Within HSE06+D3, monoclinic ordered Hf0.25Zr0.75Se3 in Cm, No. 8 (-3% uniaxial deformation along [010]) is found to have a lattice constant a of 10.83 Å, a lattice constant b of 7.252 Å, a lattice constant c of 10.52 Å, a density of 6.141 g/cm³, a mean distance to the nearest neighbour of 2.516 Å and a shortest distance from Se to its first shell of neighbours of 2.335 Å.

Within r2SCAN, rhombohedral ordered ScAs0.5Sb0.5 in R-3m, No. 166 is found to have a density of 5.186 g/cm³, a mean distance to the nearest neighbour of 2.804 Å, a lattice constant a of 3.996 Å, a lattice constant c of 19.91 Å and a shortest distance from Sc to another atom of 2.764 Å.

Within PBEsol, orthorhombic ordered SnS0.75Te0.25 in Amm2, No. 38 (+0.8% (100) biaxial strain) is found to have an energy relative to the unstrained cell of 0.750 meV/atom and a mean in-plane stress, positive in tension of 0.650 GPa.

As measured, unstrained C16H8Br8GaS4Se8 (C2/c) has a volume of 19.03 Å³/atom (293 K, diffraction). monoclinic C16H8Br8GaS4Se8 in C2/c, No. 15 (-1% uniaxial deformation along [001]) was studied in r²SCAN+D3(BJ)-ATM, where its volume equals 19 Å³ per atom.

tetragonal Pd-Cu-Cd compound Pd5CuCd4 in P4/mmm, No. 123 was studied in SG4 (remark: doubtful: it includes the strain energy of another functional's geometry), where its formation energy equals -0.3 eV per atom.

Within rVV10, Ni2Te in Cmcm is found to have a volume of 18 Å³ per atom.

Within LDA, monoclinic HfSSe in P2, No. 3 is found to have a computed smallest direct gap of 1.708 eV.

cubic calcium neodymium ruthenium oxide (Ca2NdRuO6) in Fm-3m, No. 225 was studied in PBEsol (remark: doubtful), where its formation energy equals -2.3 eV per atom.

As measured, AuGa2 (Fm-3m) has a Debye temperature of 192 K (calorimetric, specific heat at 1.4-4.2 K). AuGa2 in Fm-3m was studied in PBEsol, where its elastic constant C44 equals 26.48 GPa, its Poisson's ratio (Hill average) equals 0.398, its longitudinal speed of sound in a polycrystal equals 3.367 km/s, its transverse speed of sound in a polycrystal equals 1.384 km/s and its elastic Debye temperature equals 175.6 K.

Within MACE-MPA-0 (machine-learned potential), ScCu4Cd in F-43m is found to have a bulk modulus of 109 GPa.

monoclinic C7H6N2 in P2_1, No. 4 was studied in SCAN+rVV10, where its mean electron effective mass equals 2.81 electron masses.

Within r2SCAN, tetragonal Zr-Pd-Ga compound ZrPd5Ga in P4/mmm, No. 123 (-2% uniaxial deformation along [001]) is found to have a volume of 16 Å³ per atom.